Computed values

Formula & Space group & observed & Method & Result \\
\hline
SrBr$_{2}$ & C2/m, No. 12 & - & hybrid DFT (HSE06) & computed direct band gap 5.43 eV \\
PbSr$_{2}$O$_{4}$ & Pbam, No. 55 & band gap 1.75 eV (orthorhombic Pbam, powder, 300 K, UV-Vis diffuse reflectance) & hybrid DFT (HSE06) & computed direct band gap 2.82 eV; bandgap calculated with spin–orbit coupling (SOC) 2.63 eV \\
SrIBr & P$\bar{6}$2m, No. 189 & SrIBr (Pnma): optical gap 5.7 eV (78 K) & hybrid DFT (HSE06) & computed direct band gap 4.60 eV \\
BeCO3 & Ama2 & - & PBE0 & computed direct band gap 8.98 eV; crystal density 2.25 g/cc; energy above the convex hull of competing phases -62 meV atom⁻¹ \\
RhFeF$_{6}$ & R$\bar{3}$, No. 148 & - & DFT (r2SCAN) & computed direct band gap 1.32 eV \\
RhTeI & P3m1, No. 156 & - & hybrid DFT (HSE06) & computed direct band gap 1.54 eV \\
ZnBa$_{2}$Sb$_{2}$ & Ibam, No. 72 & - & hybrid DFT (HSE06) & computed direct band gap 0.99 eV \\
LuAlF6 & P312 & - & hybrid DFT (HSE06) & computed direct band gap 10.04 eV \\
chalcopyrite InLiSe$_{2}$ & I$\bar{4}$2d, No. 122 & InLiSe2 (Pna21): band gap 2.85 eV; InLiSe2 (orthorhombic, Pna21): density 4.47 g/cm³ & r2SCANh & computed direct band gap 2.69 eV; crystal density 4.44 g/cc; energy above the convex hull of competing phases -77 meV atom⁻¹ \\
CuCrO$_{5}$P & C2/c, No. 15 & - & r2SCAN+U & computed direct band gap 1.09 eV \\
SnCdLi$_{2}$S$_{4}$ & Pc, No. 7 & SnCdLi2S4 (Pmn21): optical gap 3.26 eV (diffuse-reflectance spectroscopy) & DFT (r2SCAN) & computed direct band gap 2.64 eV \\
VLiN$_{2}$ & Pna2$_{1}$, No. 33 & - & hybrid DFT (HSE06) & computed direct band gap 2.68 eV \\